Computed values

Crystal  Symmetry  Case  measured  Functional  Remark  Result
benitoite-type BaSi4O9  -  -  -  SevenNet-l3i5 (machine-learned potential)  -  elastic constant C44 67.27 GPa; Voigt-Reuss-Hill Poisson ratio ν_VRH 0.272; polycrystalline P-wave velocity 7.981 km s⁻¹; transverse acoustic velocity v_T in polycrystalline form 4.464 km s⁻¹; Debye temperature Θ_D from the average sound velocity 634.4 K
cubic YLiCs2I6  #225  +2% strain along [110], no Poisson relaxation  -  MACE-MPA-0 (machine-learned potential)  -  strain energy 1.060 meV/atom; uniaxial stress (+ tensile, − compressive) 0.364 GPa
Y2TiIrSi2  P-4m2  -  -  WC  -  net spin moment 0.1 μ_B/atom
Hg2Ga3AlIn2  Immm  -  -  PBEsol  -  density of electronic states g(E) within roughly 0.2 eV on either side of the Fermi level 0.358 states/eV per atom
trigonal ordered Cd0.875Hg0.125S0.75Se0.25  #156  -  -  r2SCAN  -  harmonic average of the effective mass of holes over crystal directions 0.308 m_e
tetragonal ZnIrY2  #123  -  -  PBEsol  doubtful  Fermi-surface average of v_F 5.257 10⁵ m/s
cubic BiNa2Cs  #225  -  -  PBEsol+D3  -  calculated E_gap 0.2 eV
trigonal SnHf3Se7Te  #156  under biaxial strain of +0.8% in the (0001) plane  -  LDA  -  calculated E_gap 0.0 eV
monoclinic SnSr2O2S2  #12  -  -  HSE06+BSE  -  E_b^exc of the direct-exciton ground state 0.717 eV; refractive index at λ = 589 nm from the Bethe–Salpeter equation 2.400
rhombohedral CdPb3Te4  #166  -  -  PBEsol  -  calculated direct gap E_g,dir 0.665 eV
monoclinic ZrLi2Rb2S4  #5  -  -  MACE-MPA-0 (machine-learned potential)  -  volume per atom 28 Å³/atom
IrYF6  R-3  -  -  HSE06  -  calculated E_gap 4.4 eV
hexagonal Sn2N2Se  #194  -  -  BEEF-vdW  without LO-TO splitting  highest Γ-point phonon frequency 516 cm^-1
tetragonal LiO2  #136  -  LiO2 (Fm-3m): volume 8.59 Å³/atom (diffraction)  PBEsol  -  volume per atom 9 Å³/atom
monoclinic GaCuPd4  #12  -  -  PET-OMAD-S (machine-learned potential)  -  volume per atom 14 Å³/atom
monoclinic SnTiS2Se2  #12  under biaxial strain of +0.8% in the (100) plane  -  r2SCAN+rVV10  -  volume per atom 23 Å³/atom
tetragonal CrW4Nb5  #123  -  -  SevenNet-l3i5 (machine-learned potential)  -  elastic constant C44 43.15 GPa; Voigt-Reuss-Hill Poisson ratio ν_VRH 0.406; polycrystalline P-wave velocity 4.968 km s⁻¹; transverse acoustic velocity v_T in polycrystalline form 1.975 km s⁻¹; Debye temperature Θ_D from the average sound velocity 260.3 K
tetragonal PdCaSi2Ge  #107  fixed CaPdGa2Ge cell  -  optB88-vdW  -  density of electronic states g(E) within roughly 0.2 eV on either side of the Fermi level 0.231 states/eV per atom
orthorhombic In3B2As5  #44  under biaxial strain of +1.5% in the (100) plane  -  HSE06  -  calculated direct gap E_g,dir 0.331 eV
tetragonal Fe2YC2  #139  fixed LaFe2C2 cell  -  PBEsol  -  bulk modulus 110 GPa
rhombohedral PbKBr3  #167  -  -  MACE-MPA-0 (machine-learned potential)  -  volume per atom 40 Å³/atom
orthorhombic Sc6S2OSe6  #44  under biaxial strain of -1.2% in the (001) plane  -  HSE06  -  unit-cell parameter a 11.98 angstrom; lattice parameter b 12.52 angstrom; cell parameter along the c axis 6.368 angstrom; calculated density 2.866 g/cc; average nearest-neighbor distance 2.350 angstrom; distance from scandium to the closest atom in its first coordination shell 1.859 angstrom
orthorhombic PdK2H3Cl  #38  -  -  PET-MAD-S 1.6 (machine-learned potential)  -  volume per atom 19 Å³/atom
tetragonal MnRbS2  #119  -  -  SCAN+rVV10  not the ground state  E_f -1.1 eV per atom
C4H6N2S2Sn  Pmmn  -  -  r2SCAN+rVV10+SOC  -  E_f 0.0 eV per atom
C2H2N2O  Pnma  at 4 GPa  C2H2N2O (Pnma): a = 8.519, b = 5.427, c = 7.235 Å (single crystal, 293 K, single-crystal X-ray diffraction, on the paper's own axes)  HSE06+D3  -  unit-cell parameter a 8.375 angstrom; lattice parameter b 4.612 angstrom; cell parameter along the c axis 6.796 angstrom; calculated density 1.772 g/cc; average nearest-neighbor distance 1.117 angstrom; distance from carbon to the closest atom in its first coordination shell 1.148 angstrom
rhombohedral TaS2  #166  uniaxially strained by -2% along [0001]  -  LDA  -  density of electronic states g(E) within roughly 0.2 eV on either side of the Fermi level 0.547 states/eV per atom
tetragonal Ir3NbV2  #123  -  -  HSE06  -  bulk modulus 301 GPa
SnZrO3  Amm2  -  -  PBEsol  -  effective mass of electrons 0.36 m_e
MnCo3Ni12  P4/mmm  -  -  PBEsol  -  E_f 0.0 eV per atom
rhombohedral PbBi2SrO6  #146  fixed SrBi2TiO6 cell  -  HSE06  -  strong optical absorption onset E_onset at 10 μm⁻¹ 3.222 eV; reflectance at 589 nm 17.07 %; refractive index at 589 nm 2.408; extinction coefficient k at 589 nm 0.000; refractive index at 193 nm 2.580; extinction coefficient k at 193 nm 1.239
trigonal ZnHgCdSe3  #156  fixed CdHgZnS3 cell  -  Stillinger-Weber (force field)  -  elastic constant C44 28.60 GPa; Voigt-Reuss-Hill Poisson ratio ν_VRH 0.351; polycrystalline P-wave velocity 4.053 km s⁻¹; transverse acoustic velocity v_T in polycrystalline form 1.944 km s⁻¹; Debye temperature Θ_D from the average sound velocity 228.4 K